Task: estimate the revTPSS result for SrLaCu2Sb2 (space group P-3m1).
Answer: V/N 25 Å³ per atom

Task: estimate the r2SCAN result for Cd2Zn3O5 (space group Cm) (-2.4% uniaxial deformation along [100]).
Answer: V/N 13 Å³ per atom

Q: What does HSE06 give for HfZr2N (space group C2)?
A: The V/N is 18 Å³ per atom.

Q: What does PBEsol give for CoNiPd (space group Imm2)?
A: The V/N is 12 Å³ per atom.

Measurements on Rh (Fm-3m) find a volume of 13.75 Å³/atom (diffraction).
Q: What does r2SCAN+SOC give for Rh (space group P63/mmc)?
A: The V/N is 14 Å³ per atom.

Task: estimate the SCAN+rVV10 result for Rn (space group P63/mmc) (under 3 GPa pressure).
Answer: V/N 47 Å³ per atom

Q: What does TM give for BaSn2Te3 (space group P-3m1)?
A: The V/N is 35 Å³ per atom.

Task: estimate the LDA result for TaSn (space group P213).
Answer: V/N 19 Å³ per atom

Task: estimate the vdW-DF3-opt1 result for Al5P2AsN2 (space group I-4m2) (at 1.5 GPa).
Answer: V/N 16 Å³ per atom

Task: estimate the PBEsol result for Sr3Ag2Mg2P4 (space group P-3m1).
Answer: V/N 23 Å³ per atom

Task: estimate the r2SCAN-L result for Ta2PtAl3 (space group P3m1).
Answer: V/N 16 Å³ per atom

Experimentally, SrZn2 (Imma) has a volume of 24.28 Å³/atom (diffraction).
Task: estimate the HSE06 result for SrZn2 (space group Cmmm) (remark: doubtful: the cell's symmetry or starting geometry may have kept it from a lower structure).
Answer: V/N 26 Å³ per atom

Task: estimate the r2SCAN result for Ga3AlP2Sb2 (space group Cmm2) (+3% uniaxial strain along [001]).
Answer: V/N 25 Å³ per atom

Task: estimate the PBEsol result for LiGeP (space group R3m).
Answer: V/N 18 Å³ per atom

Task: estimate the PET-MAD-S 1.6+D3(BJ) (machine-learned potential) result for Bi4Sb2S3 (space group P-3m1).
Answer: V/N 28 Å³ per atom

Q: What does SOGGA give for VRuPtAu (space group Pmmm) ((100)-plane biaxial strain: +3%)?
A: The V/N is 15 Å³ per atom.

Q: What does PBEsol give for Pb6SnS7 (space group R-3m)?
A: The V/N is 25 Å³ per atom.

Task: estimate the GAM result for Ba2AuSb (space group Fm-3m).
Answer: V/N 38 Å³ per atom

Q: What does PET-OMat-S+D3(BJ) (machine-learned potential) give for Bi2SSeTe (space group P21/m)?
A: The V/N is 30 Å³ per atom.

Q: What does HSE06 give for CaPbScIn (space group F-43m)?
A: The V/N is 26 Å³ per atom.

Task: estimate the HSE06 result for Ag8CuNi (space group Cmmm) ((001)-plane biaxial strain: +1.5%).
Answer: V/N 17 Å³ per atom

Q: What does MEAM (force field) give for TiNi2Al9 (space group P-1)?
A: The V/N is 15 Å³ per atom.

Q: What does LDA give for ZnAlSbTe (space group R3m)?
A: The V/N is 28 Å³ per atom.

Q: What does HSE06 give for spinel ZnGa2O4 (space group Fd-3m) (+1.5% uniaxial strain along [110])?
A: The V/N is 10 Å³ per atom.